AlTaO4 (space group #216) | DFT-HSE06 | calculated VBM–CBM gap 6.44 eV
K2PH2 (space group Imm2) | an optimally tuned hybrid | calculated VBM–CBM gap 2.96 eV
Y2Tl (space group P63/mmc) | DFT-r2SCAN | calculated VBM–CBM gap 0.00 eV
CsCaMgCl5 (space group #15) | r2SCAN+rVV10 | calculated VBM–CBM gap 5.90 eV
Ba3Sc2O5Cl2 (space group #139) | DFT-HSE06 | calculated VBM–CBM gap 5.19 eV
NiMnO(PO4) (space group #15) | DFT-HSE06 | calculated VBM–CBM gap 2.39 eV
inverse perovskite Sc3InC | DFT-PBEsol | calculated VBM–CBM gap 0.00 eV
Ba3Mn2Ni4As6 (space group #139) | DFT-r2SCAN | calculated VBM–CBM gap 0.00 eV
RhPS (space group #198) | DFT-HSE06 | calculated VBM–CBM gap 2.23 eV
Zn2Mn3O8 (space group R-3m) | DFT-HSE06 | calculated VBM–CBM gap 2.74 eV
AlAcCl6 (space group #11) | DFT-HSE06 | calculated VBM–CBM gap 6.34 eV
Ba2ZnO3 (space group Cmcm) | DFT-HSE06 | calculated VBM–CBM gap 4.38 eV
LaBi3Fe4O12 (space group #161) | r2SCAN+U | calculated VBM–CBM gap 2.63 eV
ZnBe4S5 (space group #156) | DFT-HSE06 | calculated VBM–CBM gap 3.55 eV
Cs3Sn2HO3 (space group #164), start: HSE06 | GW (G₀W₀@HSE06) | calculated VBM–CBM gap 3.28 eV
RbCrTi3O8 (space group #1) | DFT-HSE06 | calculated VBM–CBM gap 3.35 eV
KNiFeF6 (space group #216) | r2SCAN+U | calculated VBM–CBM gap 3.47 eV
L12 ScPd3 (space group #221) | DFT-PBE | calculated VBM–CBM gap 0.00 eV
EuSiF6 (space group #166) | DFT-r2SCAN | calculated VBM–CBM gap 2.25 eV
cubic Rb2SiF6 (space group #225) | DFT-HSE06 | calculated VBM–CBM gap 9.29 eV
RbPO3 (space group #20) | DFT-HSE06 | calculated VBM–CBM gap 6.98 eV
LaOBr (space group #129) | r2SCAN+rVV10 | calculated VBM–CBM gap 4.18 eV; vs observed: band gap = 5.35 eV (powder, diffuse reflectance)
NaLu2TaO6 (space group #146) | DFT-HSE06 | calculated VBM–CBM gap 6.36 eV
CsHSO4 (space group #4) | an optimally tuned hybrid with spin-orbit coupling | calculated VBM–CBM gap 10.20 eV
Pb3SI3Br (space group P21/m) | DFT-HSE06 | calculated VBM–CBM gap 2.59 eV
ZrTi2N3I3 (space group Pmmn) | r2SCAN+rVV10 | calculated VBM–CBM gap 0.52 eV
Ba2IrCl (space group #166) | r2SCAN+rVV10 | calculated VBM–CBM gap 0.62 eV
TeO3 (space group #167) | DFT-HSE06 | calculated VBM–CBM gap 3.02 eV; vs observed: band gap = 3.25 eV (VF3-type rhombohedral (phase I, beta-TeO3), powder)
CaPdF6 (space group #166) | DFT-HSE06 | calculated VBM–CBM gap 4.15 eV
K3Cr(O2)4 (space group I-42m) | r2SCAN+U | calculated VBM–CBM gap 2.46 eV
TmOs3B2 (space group P6/mmm) | DFT-PBE (remark: 4f levels left out) | calculated VBM–CBM gap 0.00 eV
NaTlCa2S4 (space group #65) | DFT-HSE06 | calculated VBM–CBM gap 1.45 eV